- CrCu<sub>2</sub>Ni<sub>5</sub> [I4/mmm]: r2SCAN+rVV10 density of states within about 0.4 eV of the Fermi energy 0.917 states/eV per atom, spin polarisation in the vicinity of the Fermi level -5.32 %, highest spin magnetic moment among all atomic sites 2.386 Bohr magnetons
- In<sub>10</sub>La<sub>2</sub>Ni [I4/mmm], point defect V<sub>La</sub><sup>×</sup>, vs. pure elements, 26 atoms/cell: PBEsol (remark: doubtful) energy of formation 2.08 eV
- AuK<sub>3</sub>Se<sub>2</sub> [R-3c], point defect Se<sub>Au</sub><sup>×</sup>, vs. pure elements, 24 atoms/cell: rMS-RPBEl (remark: doubtful: it includes the strain energy of another functional's geometry) energy of formation 1.06 eV
- CuIn<sub>4</sub>Mg [I4/mcm], point defect Li<sub>Mg</sub>, 1 in every 4 substituted: r²SCAN (remark: doubtful) density of states within about 0.4 eV of the Fermi energy 0.295 states/eV per atom
- Ge<sub>4</sub>Sn [Imma]: r2SCAN+SOC density of states within about 0.4 eV of the Fermi energy 0.045 states/eV per atom
- NbSiY [I4/mmm]: PBEsol average volume per atom 20.0 Å3/atom
- Al<sub>2</sub>AsB<sub>3</sub>P<sub>4</sub> [R3m]: r²SCAN theoretical width of the largest electronic gap close to E<sub>F</sub> 0.771 eV, theoretical ε(lowest unoccupied) − ε(highest occupied) 0.771 eV
- AlCoNiRh [I-4m2], point defect Ni<sub>Al</sub><sup>×</sup>, supercell of 32 atoms: PBEsol (remark: doubtful) total spin magnetic moment of the cell 18.42 Bohr magnetons
- CoFe<sub>2</sub>Sn [F-43m], point defect Pb<sub>Sn</sub>, 1 in every 8 substituted: r²SCAN unit cell dimension a 5.992 Å, average nearest-neighbor distance at the 8-coordinate dopant site 2.624 Å, change in cell volume per atom 0.960 %
- AsCu<sub>4</sub>Ge<sub>3</sub>La<sub>2</sub> [P4mm], point defect Si<sub>Ge</sub> (site 1 of 3), 1 in every 9 substituted: PBEsol substitutional energy -0.13 eV
- Ca3YZr2N6 [C2/m], (010) surface, 10.0 Å film: MVS vacuum work function 3.90 eV
- pyrochlore Lu<sub>2</sub>O<sub>7</sub>Sn<sub>2</sub>, point defect Ti<sub>Lu</sub>, 1 in every 8 substituted: r2SCAN+D3(BJ)-ATM total spin magnetic moment of the cell 1 Bohr magnetons, highest spin magnetic moment among all atomic sites 0.774 Bohr magnetons
- Cu<sub>5</sub>In [P-62m]: r2SCAN+D3(BJ)-ATM formation energy 0.01 eV per atom
- La<sub>2</sub>Sb [Pnma]: r2SCAN+SOC (remark: doubtful: it includes the strain energy of another functional's geometry) formation energy -0.99 eV per atom; vs measured: La2Sb (I4/mmm): formation enthalpy = -293.8 kJ/mol (300 K, direct-reaction isoperibol calorimetry)
- TaRh3, (0001) film, about 11 Å thick, with Cu for the outermost Rh: HSE06 density of states within about 0.2 eV of the Fermi energy 0.382 states/eV per atom
- tetragonal O<sub>3</sub>SrTi [I4/mcm], point defect Li<sub>Ti</sub>, 1 in every 8 substituted: r2SCAN+rVV10 substitutional energy 10.79 eV
- Sc5Ge3 [P63/mcm], Sb substituting for Sc (8-fold site), 1 in 20: HISS density of states within about 0.4 eV of the Fermi energy 0.407 states/eV per atom
- rock-salt CZr [Fm-3m], point defect Sc<sub>Zr</sub>, 1 in every 16 substituted: PET-OMat-S (machine-learned potential) substitutional energy 1.03 eV
- BrF<sub>2</sub>K<sub>3</sub> [Immm], (100) surface, 10.7 Å thick film: PBEsol E<sub>vac</sub> − E<sub>VBM</sub> 4.88 eV
- Al<sub>5</sub>Co<sub>4</sub>Ir [P4/mmm]: PET-OMat-S (machine-learned potential) formation energy -0.67 eV per atom
- AlNSiTi [P6<sub>3</sub>mc], (10-10) surface, 7.4 Å thick film: PET-OMAD-S (machine-learned potential) (remark: doubtful: the cells may differ in a second way, such as a distortion that only some of them made, so their differences needn't come from the stated change) surface formation energy 1.46 J/m²
- BiRu<sub>2</sub>Sc, (110) slab, about 9 Å thick, with osmium in place of the outermost ruthenium: HSE06 density of states within about 0.2 eV of the Fermi energy 0.412 states/eV per atom
- BiClF<sub>2</sub> [Cmcm], (001) surface, 7.2 Å thick film: vdW-DF3-opt1 (remark: doubtful: it includes the strain energy of another functional's geometry) surface formation energy 0.44 J/m²
- FePd<sub>2</sub>Zn [P4/mmm], (110) surface, 5.9 Å thick film: r²SCAN (remark: doubtful: it includes the strain energy of another functional's geometry) surface formation energy 1.64 J/m²
- KTcCl3 [Cc], Se substituting for Cl (site 1 of 6), 1 in 24: PBEsol+DMFT maximum long-time d-shell magnetic moment in the paramagnetic phase 0.622 Bohr magnetons, largest instantaneous d-electron local moment 1.772 Bohr magnetons
- AgBa<sub>2</sub>Mg<sub>3</sub> [R-3m], point defect V<sub>Ag</sub><sup>×</sup>, supercell of 24 atoms: MS2 density of states within about 0.4 eV of the Fermi energy 0.879 states/eV per atom
- NTi<sub>3</sub>Zn<sub>2</sub> [P4<sub>1</sub>32], point defect V<sub>Ti</sub><sup>×</sup>, vs. pure elements, 24 atoms/cell: r²SCAN energy of formation 2.56 eV
- NbNi<sub>2</sub>Si<sub>4</sub>Ti [P4mm], point defect Ga<sub>Si</sub> (site 2 of 3), 1 in every 16 substituted: r²SCAN density of states within about 0.4 eV of the Fermi energy 0.626 states/eV per atom
- Ir4Ni5 [I4/mmm], (110) surface, 22.0 Å film: HSE03 vacuum work function 5.21 eV
- CePd2Al8 [No. 12]: PBEsol density of states within about 0.4 eV of the Fermi energy 1.029 states/eV per atom, spin polarisation in the vicinity of the Fermi level 33.61 %, highest spin magnetic moment among all atomic sites 0.476 Bohr magnetons
- Zr2FeIn [P4/mmm], (110) surface, 6.7 Å film: PBEsol vacuum work function 4.04 eV
- HgMg<sub>2</sub>S<sub>4</sub>Zn [I-42m], (100) surface, 5.7 Å thick film: WC E<sub>vac</sub> − E<sub>VBM</sub> 5.63 eV